Y4Hf3Ge3O18 (Cm)
functional: r2SCAN0
computed direct band gap: 6.731 eV

SbO₂IF₈ (P2₁/c), at 6 GPa
functional: HSE06+D3(BJ)
computed direct band gap: 4.964 eV

AlB2N3 (P63/m)
functional: vdW-DF3-opt2
computed direct band gap: 2.896 eV

Sr₄Hf₃O₁₀ (I4/mmm)
functional: DFT (PBEsol)
computed direct band gap: 3.826 eV

Na₂InGaSe₄ (Amm2)
functional: sX-LDA
computed direct band gap: 1.350 eV

MgCd₂Hg₂Te₅ (Imm2), +4.5% biaxial strain in the (001) plane, other dimensions held
functional: hybrid DFT (HSE06)
computed direct band gap: 0.716 eV
strain energy per atom: 33.23 meV/atom
average in-plane normal stress (+ tensile, − compressive): 3.142 GPa

Ag2CdSiSe3Te (Cm), at 1 GPa
functional: DFT (r2SCAN)
computed direct band gap: 0.756 eV

SrSnZr₂O₆ (R3)
functional: hybrid DFT (HSE06)
computed direct band gap: 4.190 eV
directionally averaged hole effective mass (harmonic mean): 1.121 m_0

Lu₂Cu₂SrPbTe₆ (Amm2)
functional: MS-PBEl
computed direct band gap: 1.055 eV

P2-type sodium cobalt oxide, +4.5% shear strain between [1-100] and [0001]
functional: B3PW91
computed direct band gap: 4.134 eV

Hf₂GeSiO₈ (P-4m2), +1.5% biaxial strain in the (001) plane
functional: GW (G₀W₀@PBEsol)
computed direct band gap: 5.307 eV

MgGaSiN3 (Cc)
functional: AM05
computed direct band gap: 3.754 eV

MgAgCl3 (P21/m)
functional: PBE0
computed direct band gap: 5.110 eV

BaLa₂O₄ (Cmcm), +1.5% uniaxial strain along [100], other dimensions held
functional: r2SCAN0
computed direct band gap: 5.134 eV

Ge₃Sn₂SeTe₄ (Imm2)
functional: hybrid DFT (HSE06)
computed direct band gap: 0.351 eV

Mg2Zn3S5 (Imm2)
functional: SCAN
computed direct band gap: 3.010 eV

CaTiP₂O₈ (C2/m), +3.6% biaxial strain in the (100) plane
functional: hybrid DFT (HSE06)
computed direct band gap: 4.029 eV
median ħω of optical transitions: 11.15 eV

Pt3NiS8 (R-3m), +0.8% biaxial strain in the (10-10) plane
functional: rev-vdW-DF2
remark: doubtful: the gap is so narrow that the bands may be crossed or inverted
computed direct band gap: 0.265 eV

gallium monoselenide (Pnnm)
functional: evGW@r2SCAN
computed direct band gap: 2.430 eV
median ħω of optical transitions: 4.751 eV
experimental value: GaSe (phase not stated): smallest direct gap 2.13 eV (single crystal, 10 K, direct, at zone centre, n=1 exciton energy plus binding energy, excitonic reflection spectrum)

C₂₀H₁₇ClN₂O₄ (P1), at 4 GPa
functional: HSE06+D3
computed direct band gap: 4.073 eV
directionally averaged hole effective mass (harmonic mean): 2.403 m_0

C₁₈H₁₀Cl₂O₂S₂ (P-1), -1.2% uniaxial strain along [100]
functional: LAK
computed direct band gap: 1.485 eV
experimental value: unstrained C18H10Cl2O2S2 (P-1): optical gap 2.08 eV (295 K, optical spectroscopy)

Ca2Li2STeF2 (P4mm)
functional: hybrid DFT (HSE06)
computed direct band gap: 3.047 eV
median ħω of optical transitions: 6.902 eV

Ga2AlAs3 (Cmc21), -1.5% uniaxial strain along [100]
functional: DFT (PBEsol)
computed direct band gap: 0.774 eV

SnCdS₂ (R-3m), at 1.5 GPa
functional: r2SCAN+rVV10
computed direct band gap: 0.908 eV